DFT results

Calculations on NaOsO3 (Pnma) with PBE0 yield a bulk modulus of 171 GPa. When it is measured, the bulk modulus is 152 GPa (orthorhombic perovskite, synchrotron XRD compression to 41 GPa).